Calculated properties

MgAl2O4 spinel (Fd-3m) by DFT (r2SCAN) → mean CLTE (1000 K) 8.6 ppm/K, mean CLTE (1300 K) 8.7 ppm/K
tetragonal CuAl2AsSe2 (I-4m2) by DFT (r2SCAN) → mean CLTE (100 K) 3.1 ppm/K, mean CLTE (200 K) 6.2 ppm/K, mean CLTE (300 K) 7.2 ppm/K, mean CLTE (400 K) 7.7 ppm/K, mean CLTE (500 K) 7.9 ppm/K, mean CLTE (700 K) 8.1 ppm/K
tetragonal Ga2GeSe (I-42d) by DFT (r2SCAN) → mean CLTE (100 K) 5.1 ppm/K, mean CLTE (200 K) 8.1 ppm/K, mean CLTE (300 K) 8.9 ppm/K, mean CLTE (400 K) 9.2 ppm/K, mean CLTE (500 K) 9.3 ppm/K, mean CLTE (700 K) 9.5 ppm/K
melilite-type Ba2ZnGe2OS6 by DFT (r2SCAN) → mean CLTE (1000 K) 11.5 ppm/K
tetragonal AgCuAl2Te4 (I-4) by r2SCAN+rVV10 → mean CLTE (100 K) 4.5 ppm/K, mean CLTE (200 K) 7.1 ppm/K, mean CLTE (300 K) 7.9 ppm/K, mean CLTE (400 K) 8.2 ppm/K, mean CLTE (500 K) 8.4 ppm/K, mean CLTE (700 K) 8.5 ppm/K
chalcopyrite BeSnP2 by DFT (r2SCAN) → mean CLTE (1000 K) 7.4 ppm/K, mean CLTE (1300 K) 7.5 ppm/K
Zn4TeSe3 (P-43m) by r2SCAN+rVV10 → mean CLTE (100 K) 4.1 ppm/K, mean CLTE (200 K) 7.0 ppm/K, mean CLTE (300 K) 7.8 ppm/K, mean CLTE (400 K) 8.1 ppm/K, mean CLTE (500 K) 8.2 ppm/K, mean CLTE (700 K) 8.3 ppm/K
rhombohedral Ca3SiO5 by DFT (r2SCAN) → mean CLTE (100 K) 3.5 ppm/K, mean CLTE (200 K) 7.3 ppm/K, mean CLTE (300 K) 8.9 ppm/K, mean CLTE (400 K) 9.7 ppm/K, mean CLTE (500 K) 10.1 ppm/K, mean CLTE (700 K) 10.6 ppm/K
cubic Hf6Al6N (Fd-3m) by DFT (r2SCAN) → mean CLTE (100 K) 4.4 ppm/K, mean CLTE (200 K) 6.9 ppm/K, mean CLTE (300 K) 7.8 ppm/K, mean CLTE (400 K) 8.2 ppm/K, mean CLTE (500 K) 8.4 ppm/K, mean CLTE (700 K) 8.5 ppm/K
tetragonal MgPd5P (P4/mmm) by DFT (r2SCAN) → mean CLTE (1000 K) 12.3 ppm/K, mean CLTE (1300 K) 12.4 ppm/K
SC16 GaAs by DFT (r2SCAN) → mean CLTE (100 K) 5.0 ppm/K, mean CLTE (200 K) 7.9 ppm/K, mean CLTE (300 K) 8.7 ppm/K, mean CLTE (400 K) 9.0 ppm/K, mean CLTE (500 K) 9.2 ppm/K, mean CLTE (700 K) 9.3 ppm/K; vs observed: GaAs (zincblende, F-43m): linear thermal expansion coefficient 5.75 10⁻⁶/K (300 K)
Ti2GaC MAX phase by DFT (r2SCAN) → mean CLTE (100 K) 3.8 ppm/K, mean CLTE (200 K) 6.3 ppm/K, mean CLTE (300 K) 7.5 ppm/K, mean CLTE (400 K) 8.0 ppm/K, mean CLTE (500 K) 8.4 ppm/K, mean CLTE (700 K) 8.7 ppm/K
C40 TiSi2 (P6222) by DFT (r2SCAN) → mean CLTE (100 K) 3.6 ppm/K, mean CLTE (200 K) 8.0 ppm/K, mean CLTE (300 K) 9.6 ppm/K, mean CLTE (400 K) 10.2 ppm/K, mean CLTE (500 K) 10.6 ppm/K, mean CLTE (700 K) 10.9 ppm/K; vs observed: TiSi2 (Fddd): linear thermal expansion coefficient 10.5 10⁻⁶/K (mean coefficient)
rhombohedral Sc3GaO6 (R-3) by DFT (r2SCAN) → mean CLTE (1000 K) 8.8 ppm/K, mean CLTE (1300 K) 8.9 ppm/K
monoclinic Cu2SiS3 (Cc) by DFT (r2SCAN) → mean CLTE (1000 K) 12.5 ppm/K
cubic Nb3Al2C (P4132) by DFT (r2SCAN) → mean CLTE (100 K) 2.9 ppm/K, mean CLTE (200 K) 5.3 ppm/K, mean CLTE (300 K) 6.3 ppm/K, mean CLTE (400 K) 6.8 ppm/K, mean CLTE (500 K) 7.1 ppm/K, mean CLTE (700 K) 7.3 ppm/K
tetragonal Hf2Si (I4/mcm) by DFT (r2SCAN) → mean CLTE (100 K) 4.3 ppm/K, mean CLTE (200 K) 6.3 ppm/K, mean CLTE (300 K) 6.9 ppm/K, mean CLTE (400 K) 7.2 ppm/K, mean CLTE (500 K) 7.3 ppm/K, mean CLTE (700 K) 7.5 ppm/K
tetragonal ordered Zr0.5Ti0.5N (P4/mmm) by DFT (r2SCAN) → mean CLTE (100 K) 3.9 ppm/K, mean CLTE (200 K) 6.9 ppm/K, mean CLTE (300 K) 8.3 ppm/K, mean CLTE (400 K) 9.0 ppm/K, mean CLTE (500 K) 9.4 ppm/K, mean CLTE (700 K) 9.8 ppm/K
cristobalite-like GeSe2 (I-42d) by r2SCAN+rVV10 → mean CLTE (1000 K) 12.0 ppm/K
X2-Lu2SiO5 by DFT (r2SCAN) → mean CLTE (1000 K) 7.4 ppm/K, mean CLTE (1300 K) 7.5 ppm/K
chalcopyrite ZnGeP2 by DFT (r2SCAN) → mean CLTE (100 K) 2.2 ppm/K, mean CLTE (200 K) 5.2 ppm/K, mean CLTE (300 K) 6.4 ppm/K, mean CLTE (400 K) 6.9 ppm/K, mean CLTE (500 K) 7.2 ppm/K, mean CLTE (700 K) 7.4 ppm/K; vs observed: linear thermal expansion coefficient 7.8 10⁻⁶/K (tetragonal, single crystal, along a)
tetragonal Ta (P42/mnm) by DFT (r2SCAN) → mean CLTE (100 K) 4.2 ppm/K, mean CLTE (200 K) 5.1 ppm/K, mean CLTE (300 K) 5.3 ppm/K, mean CLTE (400 K) 5.4 ppm/K, mean CLTE (500 K) 5.5 ppm/K, mean CLTE (700 K) 5.5 ppm/K; vs observed: Ta (phase not stated): linear thermal expansion coefficient 6.5 10⁻⁶/K (298 K, along fiber axis)
black P by r2SCAN+rVV10 → mean CLTE (100 K) 4.9 ppm/K, mean CLTE (200 K) 6.7 ppm/K, mean CLTE (300 K) 7.3 ppm/K, mean CLTE (400 K) 7.6 ppm/K, mean CLTE (500 K) 7.7 ppm/K, mean CLTE (700 K) 7.8 ppm/K; vs observed: linear thermal expansion coefficient 8.47 10⁻⁶/K (A17 orthorhombic, 298 to 750 K, synchrotron powder XRD)
ferroelectric orthorhombic HfO2 by DFT (r2SCAN) → mean CLTE (100 K) 3.0 ppm/K, mean CLTE (200 K) 5.6 ppm/K, mean CLTE (300 K) 6.9 ppm/K, mean CLTE (400 K) 7.6 ppm/K, mean CLTE (500 K) 8.0 ppm/K, mean CLTE (700 K) 8.3 ppm/K; vs observed: HfO2 (monoclinic, baddeleyite type, P21/c): linear thermal expansion coefficient 5.85 10⁻⁶/K